DFT results

Ag₂HgSI₂ (space group Cmc2₁, #36) | PBEsol | E_form: -0.30 eV per atom
CsOsNO3 (space group Pnma) | MACE-MPA-0 (machine-learned potential) (remark: doubtful: it relaxed to a cell whose proportions differ from the given one's by over 8%) | E_form: -1.14 eV per atom
V₁₈Cu₂NiP₃ (space group P3, #143) | PBEsol | E_form: -0.36 eV per atom
Pb₈Sn₂Se₆Te₃S (space group Pm, #6) | PBEsol | E_form: -0.46 eV per atom
CsRbNbCl4Br2 (space group I-4m2) | SG4 | E_form: -1.53 eV per atom
VCr2Mn (space group F-43m) | SevenNet-l3i5 (machine-learned potential) | E_form: -0.19 eV per atom
Ba2CaB2Se2S4 (space group P-1) | r2SCAN | E_form: -1.54 eV per atom
ordered Sr₀.₇₅Ca₀.₂₅O (space group Pm3̄m, #221) | LDA | E_form: -3.09 eV per atom
RuCo₂Pt₂Al₅ (space group Amm2, #38) | SOGGA (remark: doubtful: it includes the strain energy of another functional's geometry) | E_form: -0.76 eV per atom
Li₂MgTiO₄ (space group I4̄m2, #119) | MACE-MPA-0 (machine-learned potential) | E_form: -2.75 eV per atom
orthorhombic platinum monosilicide (space group Pnma, #62) | MACE-MPA-0 (machine-learned potential) | E_form: -0.69 eV per atom; vs expt.: formation enthalpy = -120 kJ/mol (298.15 K)
Bi₈SeS₅Te₆ (space group Pm, #6) | PET-MAD-S 1.6+D3(BJ) (machine-learned potential) | E_form: -0.41 eV per atom
Ba₂NiPtO₆ (space group P3m1, #156) | HSE06 (remark: doubtful: it includes the strain energy of another functional's geometry) | E_form: -1.68 eV per atom
Ca₃Sn (space group P6₃/mmc, #194) | r2SCAN | E_form: -0.53 eV per atom
potassium hexabromoiridate (K₂IrBr₆) (space group C2/m, #12) | TM (remark: doubtful: it includes the strain energy of another functional's geometry) | E_form: -1.14 eV per atom
Cu₂Sn₂AsP₂Sb (space group C2, #5) | vdW-DF2 (remark: doubtful: it includes the strain energy of another functional's geometry) | E_form: 0.06 eV per atom